DFT results

Task: estimate the DFT (PBEsol) result for rhombohedral NiAl3 (R-3m, no. 166) ((0001)-plane biaxial strain: +0.75%).
Answer: average volume per atom 14.3 Å^3/atom

Q: What does DFT (PBE) give for monoclinic LiAg3Cl4 (C2/m, no. 12) ((001)-plane biaxial strain: +3%)?
A: The average volume per atom is 21.5 Å^3/atom.

Task: estimate the SevenNet-l3i5 (machine-learned potential) result for NiCu2Al2 (R3m).
Answer: average volume per atom 12.8 Å^3/atom

Q: What does r2SCAN meta-GGA give for tetragonal ordered Mo0.5W0.5O3 (P4mm, no. 99) ((001)-plane biaxial strain: +2.25%)?
A: The average volume per atom is 14.4 Å^3/atom.

Task: estimate the DFT-LDA result for WMo (Cmmm) (+3% biaxial strain in the (010) plane).
Answer: average volume per atom 15.9 Å^3/atom

Q: What does PET-MAD-S 1.6 (machine-learned potential) give for monoclinic TiVSiGe (Pm, no. 6) ((010)-plane biaxial strain: +0.8%)?
A: The average volume per atom is 14.5 Å^3/atom.

Task: estimate the r2SCAN meta-GGA result for ZnSnO3 (R32) (at 5 GPa).
Answer: average volume per atom 11.1 Å^3/atom

Task: estimate the vdW-DF-C09 result for MgPbO2 (P4mm).
Answer: average volume per atom 16.9 Å^3/atom

Q: What does MACE-MPA-0 (machine-learned potential) give for orthorhombic Pb2ZrSnO6 (Pmm2, no. 25)?
A: The average volume per atom is 14.7 Å^3/atom.

Q: What does r2SCAN meta-GGA give for dhcp Co (P63/mmc, no. 194)?
A: The average volume per atom is 10.7 Å^3/atom.
When Co (Fm-3m) is measured, the volume is 11.13 Å³/atom (291 K, diffraction).

Task: estimate the EAM (force field) result for α-Ta.
Answer: average volume per atom 18.0 Å^3/atom
Experiment gives it a volume of 18.01 Å³/atom (diffraction).

Q: What does DFT-LDA give for tetragonal GeSb2Se2Te2 (I-4m2, no. 119)?
A: The average volume per atom is 28.4 Å^3/atom.

Q: What does vdW-DF2 give for monoclinic ordered Li2Si0.5Ge0.5O3 (Cm, no. 8) (uniaxially strained by -2.4% along [001])?
A: The average volume per atom is 10.9 Å^3/atom.

Q: What does DFT (PBEsol) give for OsSnO (Pmn21)?
A: The average volume per atom is 15.6 Å^3/atom.

Q: What does PW91 give for hexagonal MgB2 (at 3 gigapascals)?
A: The average volume per atom is 9.4 Å^3/atom.
Experimentally, MgB2 (P6/mmm) at ambient pressure has a volume of 9.68 Å³/atom (diffraction).

Task: estimate the PBEsol+D3(BJ) result for trigonal In6AsSb5 (P3m1, no. 156) ((0001)-plane biaxial strain: +1%).
Answer: average volume per atom 33.4 Å^3/atom

Q: What does SevenNet-0 (machine-learned potential) give for tetragonal BaTiO3 (uniaxially strained by -3% along [001])?
A: The average volume per atom is 13.3 Å^3/atom.
Experiment gives unstrained BaTiO3 (P4mm) a volume of 12.86 Å³/atom (diffraction).

Q: What does PET-OMat-S (machine-learned potential) give for monoclinic SnSi3CGe3 (Cm, no. 8) ((100)-plane biaxial strain: +1%)?
A: The average volume per atom is 20.5 Å^3/atom.

Task: estimate the revPBE result for Hg4TeSeS2 (Cm).
Answer: average volume per atom 31.3 Å^3/atom

Q: What does DFT (PBEsol) give for hexagonal ZrBeSi (P63/mmc, no. 194) ((11-20)-plane biaxial strain: -3%)?
A: The average volume per atom is 13.6 Å^3/atom.

Q: What does PET-OMat-S (machine-learned potential) give for Si2GeO6 (C2) (+0.8% biaxial strain in the (001) plane)?
A: The average volume per atom is 13.8 Å^3/atom.

Task: estimate the DFT (PBEsol) result for rhombohedral ordered Ga0.2Sc0.8N (R-3m, no. 166).
Answer: average volume per atom 10.8 Å^3/atom

Q: What does PBE+D3 give for InCuP2O6 (C2)?
A: The average volume per atom is 12.0 Å^3/atom.

Q: What does PET-OMat-S+D3(BJ) (machine-learned potential) give for rhombohedral InGa4AlP6 (R3, no. 146)?
A: The average volume per atom is 21.0 Å^3/atom.